Crystal & Space group & Functional & Result & experimental value \\
\hline
Hf$_{2}$N$_{2}$O & I4/mmm & r²SCAN & mean CLTE (1000 K) 2.3 ppm/°C; mean CLTE (1300 K) 2.4 ppm/°C & - \\
Mg4IrPdSi2 & P-6m2 & r²SCAN & mean CLTE (100 K) 6.5 ppm/°C; mean CLTE (200 K) 10.3 ppm/°C; mean CLTE (300 K) 11.5 ppm/°C; mean CLTE (400 K) 12.1 ppm/°C; mean CLTE (500 K) 12.3 ppm/°C; mean CLTE (700 K) 12.6 ppm/°C & - \\
YAP (yttrium orthoaluminate) & - & r²SCAN & mean CLTE (1000 K) 9.2 ppm/°C; mean CLTE (1300 K) 9.3 ppm/°C & - \\
MnO$_{7}$Si$_{2}$Sr$_{2}$ melilite & - & r2SCAN+U & mean CLTE (100 K) 5.9 ppm/°C; mean CLTE (200 K) 8.5 ppm/°C; mean CLTE (300 K) 9.6 ppm/°C; mean CLTE (400 K) 10.3 ppm/°C; mean CLTE (500 K) 10.7 ppm/°C; mean CLTE (700 K) 11.1 ppm/°C & - \\
1T-titanium ditelluride & P$\bar{3}$m1 & r2SCAN+rVV10 & mean CLTE (100 K) 13.2 ppm/°C; mean CLTE (200 K) 16.0 ppm/°C; mean CLTE (300 K) 16.7 ppm/°C; mean CLTE (400 K) 16.9 ppm/°C; mean CLTE (500 K) 17.0 ppm/°C; mean CLTE (700 K) 17.1 ppm/°C & - \\
SnO$_{2}$ (tin dioxide) & Pbcn & r²SCAN & mean CLTE (1000 K) 5.8 ppm/°C; mean CLTE (1300 K) 5.9 ppm/°C & - \\
B2 YIr & Pm-3m & r²SCAN & mean CLTE (1000 K) 7.9 ppm/°C; mean CLTE (1300 K) 7.8 ppm/°C & - \\
rutile lead dioxide & - & r²SCAN & mean CLTE (1000 K) 6.2 ppm/°C; mean CLTE (1300 K) 6.4 ppm/°C & - \\
spinel magnesium indium sulfide & - & r²SCAN & mean CLTE (100 K) 4.0 ppm/°C; mean CLTE (200 K) 7.5 ppm/°C; mean CLTE (300 K) 8.6 ppm/°C; mean CLTE (400 K) 9.1 ppm/°C; mean CLTE (500 K) 9.3 ppm/°C; mean CLTE (700 K) 9.5 ppm/°C & - \\
ordered W$_{0.875}$Mo$_{0.125}$ & Im$\bar{3}$m & r²SCAN & mean CLTE (1000 K) 4.6 ppm/°C; mean CLTE (1300 K) 4.7 ppm/°C & - \\
CuInTe2 & I-42d & r2SCAN+rVV10 & mean CLTE (1000 K) 9.2 ppm/°C; mean CLTE (1300 K) 9.2 ppm/°C & - \\
O$_{16}$Sn$_{7}$Ti & Immm & r²SCAN & mean CLTE (100 K) 0.9 ppm/°C; mean CLTE (200 K) 2.6 ppm/°C; mean CLTE (300 K) 3.9 ppm/°C; mean CLTE (400 K) 4.6 ppm/°C; mean CLTE (500 K) 5.0 ppm/°C; mean CLTE (700 K) 5.5 ppm/°C & - \\
luzonite-type InGa3P4 & P-43m & r²SCAN & mean CLTE (1000 K) 6.4 ppm/°C; mean CLTE (1300 K) 6.5 ppm/°C & - \\
BMg$_{8}$Rh$_{4}$ & Fd$\bar{3}$m & r²SCAN & mean CLTE (1000 K) 12.4 ppm/°C; mean CLTE (1300 K) 12.5 ppm/°C & - \\
AlB2-type titanium diboride & P6/mmm & r²SCAN & mean CLTE (1000 K) 7.9 ppm/°C; mean CLTE (1300 K) 8.1 ppm/°C & - \\
FeB-type titanium monosilicide & Pnma & r²SCAN & mean CLTE (100 K) 2.9 ppm/°C; mean CLTE (200 K) 6.5 ppm/°C; mean CLTE (300 K) 7.9 ppm/°C; mean CLTE (400 K) 8.6 ppm/°C; mean CLTE (500 K) 8.9 ppm/°C; mean CLTE (700 K) 9.3 ppm/°C & linear thermal expansion coefficient = 8.82 10⁻⁶/K (orthorhombic) \\
Bi2SiO5 & Cmc21 & r²SCAN & mean CLTE (1000 K) 7.3 ppm/°C; mean CLTE (1300 K) 7.4 ppm/°C & - \\
ordered BeTe$_{0.5}$Se$_{0.5}$ & I$\bar{4}$2d & r²SCAN & mean CLTE (1000 K) 10.5 ppm/°C; mean CLTE (1300 K) 10.6 ppm/°C & - \\
antiperovskite Ca3SnO & Pm-3m & r²SCAN & mean CLTE (1000 K) 15.9 ppm/°C & - \\
Fe2VSn & Fm-3m & r²SCAN & mean CLTE (100 K) 7.6 ppm/°C; mean CLTE (200 K) 11.4 ppm/°C; mean CLTE (300 K) 12.5 ppm/°C; mean CLTE (400 K) 13.0 ppm/°C; mean CLTE (500 K) 13.3 ppm/°C; mean CLTE (700 K) 13.6 ppm/°C & - \\
B4C & Cm & r²SCAN & mean CLTE (1300 K) 6.3 ppm/°C & - \\
Ba2ZnO3 & C2/c & r²SCAN & mean CLTE (100 K) 8.3 ppm/°C; mean CLTE (200 K) 11.7 ppm/°C; mean CLTE (300 K) 13.0 ppm/°C; mean CLTE (400 K) 13.5 ppm/°C; mean CLTE (500 K) 13.8 ppm/°C; mean CLTE (700 K) 14.1 ppm/°C & - \\
MAX-phase InNZr$_{2}$ & - & r²SCAN & mean CLTE (100 K) 4.8 ppm/°C; mean CLTE (200 K) 7.2 ppm/°C; mean CLTE (300 K) 8.2 ppm/°C; mean CLTE (400 K) 8.7 ppm/°C; mean CLTE (500 K) 8.9 ppm/°C; mean CLTE (700 K) 9.2 ppm/°C & - \\
AlB2-type manganese diboride & - & r²SCAN & mean CLTE (1000 K) 11.1 ppm/°C & - \\
2H-NbSe2 & P63/mmc & r2SCAN+rVV10 & mean CLTE (100 K) 6.6 ppm/°C; mean CLTE (200 K) 8.4 ppm/°C; mean CLTE (300 K) 8.8 ppm/°C; mean CLTE (400 K) 9.0 ppm/°C; mean CLTE (500 K) 9.0 ppm/°C; mean CLTE (700 K) 8.9 ppm/°C & - \\
GdNbO4 & C2/c & r²SCAN & mean CLTE (100 K) 6.2 ppm/°C; mean CLTE (200 K) 9.6 ppm/°C; mean CLTE (300 K) 10.9 ppm/°C; mean CLTE (400 K) 11.6 ppm/°C; mean CLTE (500 K) 11.9 ppm/°C & - \\
ordered NiGe$_{0.75}$Si$_{0.25}$ & P2$_{1}$/m & r²SCAN & mean CLTE (100 K) 6.6 ppm/°C; mean CLTE (200 K) 10.5 ppm/°C; mean CLTE (300 K) 11.7 ppm/°C; mean CLTE (400 K) 12.1 ppm/°C; mean CLTE (500 K) 12.4 ppm/°C; mean CLTE (700 K) 12.7 ppm/°C & - \\
Heusler Co$_{2}$MnSi & - & r²SCAN & mean CLTE (1000 K) 9.5 ppm/°C; mean CLTE (1300 K) 9.6 ppm/°C & - \\
rhombohedral antimony telluride & - & r2SCAN+rVV10 & mean CLTE (100 K) 13.8 ppm/°C; mean CLTE (200 K) 15.0 ppm/°C; mean CLTE (300 K) 15.2 ppm/°C; mean CLTE (400 K) 15.3 ppm/°C; mean CLTE (500 K) 15.3 ppm/°C; mean CLTE (700 K) 15.3 ppm/°C & - \\
tetragonal PbTiO3 & P4mm & r²SCAN & mean CLTE (100 K) 4.0 ppm/°C; mean CLTE (200 K) 6.0 ppm/°C; mean CLTE (300 K) 6.4 ppm/°C; mean CLTE (400 K) 6.5 ppm/°C; mean CLTE (500 K) 6.6 ppm/°C; mean CLTE (700 K) 6.6 ppm/°C & linear thermal expansion coefficient = -6.63 10⁻⁶/K (298 to 763 K, mean coefficient of the unit-cell volume) \\
Nb$_{5}$Si$_{3}$ (pentaniobium trisilicide) & I4/mcm & r²SCAN & mean CLTE (1000 K) 6.8 ppm/°C; mean CLTE (1300 K) 6.9 ppm/°C & - \\
PbSnTe$_{2}$ & R3m & r2SCAN+rVV10 & mean CLTE (1000 K) 11.7 ppm/°C & - \\